Computed values

lutetium monosulfide [P6_3/mmc, hexagonal]; GGA-PBEsol (remark: doubtful); E − E_rocksalt 104.9 meV per atom
AlSc4N5 [I4/mmm, tetragonal], uniaxial strain ε = +1% along [100]; SevenNet-l3i5+D3(BJ) (machine-learned potential); strain energy 1.209 meV per atom; applied uniaxial stress (σ > 0 for tension) 3.593 GPa
TaSiAs [P4/nmm, tetragonal]; GGA-PBEsol; atomic volume 15.9 Å³ per atom [lab value: volume = 16.03 Å³/atom (diffraction)]
CeHf3Si4 [Pm]; r2SCAN+rVV10 (remark: doubtful); density of states within about 0.2 eV of the Fermi energy 0.589 states/eV per atom
CsKTeCl6 [F-43m], +4.5% biaxial strain in the (111) plane; GGA-PBE; theoretical direct band gap 2.770 eV
BeCd3S2Se2 [P3m1, trigonal]; GGA-PBE; mass per unit volume 4.795 g/cm3; average nearest-neighbor distance ⟨dNN⟩ 2.445 angstrom; lattice constant a 4.084 angstrom; c-axis length 13.62 angstrom; mean distance between the beryllium site and the 4 closest atoms 2.389 angstrom
AgCoC2 [Amm2, orthorhombic]; GGA-PBE; density of states within about 0.2 eV of the Fermi energy 0.750 states/eV per atom; ⟨vF⟩ 2.006 10⁵ m/s; spin polarization near the Fermi level -48.95 %; largest local spin magnetic moment μ_spin 1.338 μ_B
Ti2HfSr3O9 [P4/mmm, tetragonal]; HSE; theoretical band gap Eg 3.12 eV
SnSi3C2Ge2 [Pmm2, orthorhombic], +2.4% equibiaxial strain in (001), other strain components zero; GGA-PBEsol; density of states within about 0.2 eV of the Fermi energy 0.302 states/eV per atom; avg. in-plane stress (+ = tension) 5.036 GPa
ZrV4N5 [I4/mmm]; LDA; theoretical band gap Eg 0.00 eV
B2NP [P-6m2, hexagonal]; GFN1-xTB (tight binding) (remark: doubtful: it relaxed to a cell whose proportions differ from the given one's by over 8%); bulk modulus 107 GPa
wurtzite indium monophosphide [P6_3mc, hexagonal]; GW (G₀W₀@PBE); theoretical direct band gap 1.056 eV [lab value: InP (P63mc): band gap = 1.42 eV (nanostructure, 300 K, photoluminescence)]